{"compound": "CdZn2S2Se", "space_group": "I-4m2", "system": "3 GPa", "method": "PBEsol", "atomic volume [A^3/atom]": 21}
{"compound": "Ti3Rh", "space_group": "Pm-3n", "method": "r2SCAN", "atomic volume [A^3/atom]": 16}
{"compound": "IrAg2Cu3", "space_group": "P2/m", "method": "HSE12s", "atomic volume [A^3/atom]": 14}
{"compound": "Sc6As2PSe3", "space_group": "C2/m", "method": "PET-OMat-S (machine-learned potential)", "atomic volume [A^3/atom]": 20}
{"compound": "NbNi4", "space_group": "I4/m", "method": "SCAN+rVV10", "atomic volume [A^3/atom]": 12}
{"compound": "Pb3SnS2Se2", "space_group": "Cmmm", "system": "6 GPa", "method": "LDA", "atomic volume [A^3/atom]": 24}
{"compound": "Ba2Ag8ZnHg", "space_group": "P-6m2", "method": "PET-MAD-S 1.6 (machine-learned potential)", "atomic volume [A^3/atom]": 23}
{"compound": "BiInO3", "space_group": "Pna21", "system": "+1.2% biaxial strain in the (001) plane", "method": "PBEsol", "atomic volume [A^3/atom]": 14, "expt.": "unstrained BiInO3 (Pna21): volume = 13.99 Å³/atom (diffraction)"}
{"compound": "CuAl2-type iron digermanide", "system": "3 GPa", "method": "r2SCAN", "atomic volume [A^3/atom]": 14}
{"compound": "BaMg2Cu2", "space_group": "I4/mmm", "method": "HSE03+SOC", "atomic volume [A^3/atom]": 25}
{"compound": "CsRb2BiF6", "space_group": "R3", "method": "r²SCAN+rVV10", "atomic volume [A^3/atom]": 22}
{"compound": "Co4NiPd3Si4", "space_group": "I-42m", "method": "HSE12", "remark": "doubtful", "atomic volume [A^3/atom]": 14}